DFT-r2SCAN run on body-centered cubic niobium finished: mean atomic volume = 18.0 Å^3/atom [measured: volume 17.98 Å³/atom (diffraction)]
r2SCAN+U run on CoV3Sb2(PO4)6 (space group P1, no. 1) finished: mean atomic volume = 13.0 Å^3/atom
DFT-r2SCAN run on Na3ReO4(OH)2 (space group P2_1/m, no. 11) finished: mean atomic volume = 11.5 Å^3/atom
DFT-r2SCAN run on Mn3B2 (space group P4/mbm) finished: mean atomic volume = 8.8 Å^3/atom